With evGW@r2SCAN, we obtain for B4 MgSe a computed VBM–CBM gap of 4.37 eV. In experiments on MgSe (zincblende, F-43m), the band gap is 4.0 eV. Calculations on MgO (P42/mnm) with DSH yield a computed VBM–CBM gap of 7.26 eV. When MgO (Fm-3m) is measured, the band gap is 7.8 eV (direct). Calculations on Ag4Br2ClI5 (Cm) with HISS yield a computed VBM–CBM gap of 0.00 eV. Calculations on CaCl4K2 (C2/m) (+1% (010) biaxial strain) with HSE06 hybrid DFT yield a computed VBM–CBM gap of 6.44 eV. Calculations on rock-salt CaO (Fm-3m) with CAM-B3LYP yield a computed VBM–CBM gap of 8.54 eV. Experiment gives it a band gap of 7.0 eV. Calculations on CSn (P42/mnm) (uniaxial [001] strain of +1%, laterally clamped) with rMGGAC (remark: doubtful: the run may have ended in a false, metastable or unconverged electronic or spin state) yield a computed VBM–CBM gap of 1.50 eV. With optB86b-vdW, we obtain for Ar (P63/mmc) (at 3 GPa) a computed VBM–CBM gap of 9.14 eV. As measured, Ar (Fm-3m) at ambient pressure has a band gap of 14.2 eV (exciton series limit in absorption and reflection). With HSE06 hybrid DFT, we obtain for CoHO2 (Cmc21) a computed VBM–CBM gap of 3.36 eV. Calculations on Al2Te5 (I4/m) with WC yield a computed VBM–CBM gap of 1.26 eV. Calculations on MgZrZn (P4/nmm) with HISS yield a computed VBM–CBM gap of 0.00 eV. Calculations on AsCaO6Sb (P312) with HSE06 hybrid DFT yield a computed VBM–CBM gap of 5.09 eV. With r2SCAN meta-GGA, we obtain for Ag2Br3Cl2Cs3 (I4/mmm) (uniaxial [110] strain of +2%, laterally clamped) a computed VBM–CBM gap of 2.65 eV. With DD-RSH-CAM, we obtain for CsKTe (F-43m) a computed VBM–CBM gap of 3.56 eV. With optB88-vdW, we obtain for ordered In0.75Ga0.25Sb (P-4m2) a computed VBM–CBM gap of 0.00 eV. With HSE03, we obtain for Cu2InPd3 (P-6m2) a computed VBM–CBM gap of 0.00 eV. With rev-vdW-DF2, we obtain for Au6Fr2SSe3 (Cm) a computed VBM–CBM gap of 1.70 eV.